DFT results

At the strained cells' levels (r²SCAN, without spin-orbit coupling) level, monoclinic BiSb3Te6 (space group Pm) shows a deformation potential Ξ of the conduction band of 4.1 eV. At the r²SCAN level, C15 HfCo2 (space group Fd-3m) shows an enthalpy of formation of -0.3 eV atom⁻¹. In experiments on it, the formation enthalpy is -118 kJ/mol (by direct synthesis calorimetry). At the r²SCAN+U level, Ba2CoReO6 (space group Fm-3m) shows an E_FM − E_min (minimum over collinear and non-collinear orders) of 0.0 meV per magnetic atom. At the r²SCAN level, the (11-22) surface of HfRu6P4 (space group P-6m2) shows a work function of 4.4 eV. At the HSE level, cubic ZrAuIn (space group F-43m) shows a min[E_CB2(k) − E_CB1(k)] for k near the CBM (HSE06, up to 5 eV) of 1.20 eV. According to Meep, on r²SCAN, hcp Pd has a WGP ER (λ = 248 nm) of 18.9 dB and a 248 nm transmittance as a wire-grid polarizer of 44 %. At the r²SCAN level, a (121)-oriented orthorhombic LaGaO3 surface (space group Pnma) shows a VBM depth below vacuum of 6.4 eV. At the a thermal average over PBEsol's bands (fitted to HSE06's) level, orthorhombic SrZnO2 (space group Pnma) shows a HSE06 conductivity effective mass of electrons of 0.357 mₑ. At the r²SCAN level, the (411) surface of Cu4Au5 (space group I4/mmm) shows a work function of 4.9 eV. According to r²SCAN, hexagonal Sc2InS (space group P63/mmc) (spin-orbit: if heavy) has a lowest principal value of ρ_e-ph at 300 K from r2SCAN with any correction for spin-orbit interaction of 29.97 μΩ-cm, a resistivity along the most resistive direction divided by that along the least resistive (r²SCAN, any spin-orbit correction included) of 2.17, a ρ_ph(77 K) from Ziman's formula (r2SCAN, with any SOC correction) of 6.25 μΩ-cm, a temperature coefficient of the phonon-limited resistivity at 300 K (r2SCAN, with any spin-orbit correction) of 0.363 % per K, a τ_Drude (300 K, r2SCAN, SOC-corrected where applicable) of 11.4 fs and a plasma energy ħω_p calculated with r2SCAN, including any SOC shift of 3.42 eV. At the r²SCAN+D4 level, a (110)-oriented monoclinic GeSiTe3 surface (space group P21/c) shows a surface energy σ of 0.2 J m⁻². At the r²SCAN with the coupling to phonons level, Cs6KPt (space group C2/c) shows a γ (r2SCAN) of 15.68 mJ/(mol K²).